First-principles data

| formula | space group | case | functional | result | expt. |
|---|---|---|---|---|---|
| NiAs-type AlAs | P63/mmc | -2.4% biaxial strain in the (0001) plane | PBEsol | atomic volume 17.5 Å^3/atom | unstrained AlAs (F-43m): volume 22.67 Å³/atom (diffraction) |
| NaAuBaTeSe | #3 | - | M05-2X | calculated Eg (direct) 5.376 eV | - |
| KSe8 | #139 | - | r2SCAN | average DOS within approximately ±0.2 eV of the Fermi level 0.499 states/eV per atom | - |
| half-Heusler TiIrSb | - | pressurized to 2 GPa | HSE06 | unit-cell edge length a 6.088 Å; calculated density 10.65 g/cm3; average nearest-neighbor distance 2.636 Å; average Sb-site bond length (4 nearest neighbors) 2.636 Å | - |
| SrCa2O3 | Immm | - | r2SCAN | atomic volume 15.8 Å^3/atom | - |
| RhIn2 | #225 | - | LDA | frequency of the lowest Γ-point optical mode (negative values denote imaginary frequencies) 147.6 cm^-1 | - |
| YAu3B2 | #191 | same cell size and shape as YIr3B2 | r2SCAN | average nearest-neighbor distance 2.366 Å; average Au-site bond length (4 nearest neighbors) 2.215 Å | - |
| Ti3In | #123 | - | PBEsol | atomic volume 17.6 Å^3/atom | - |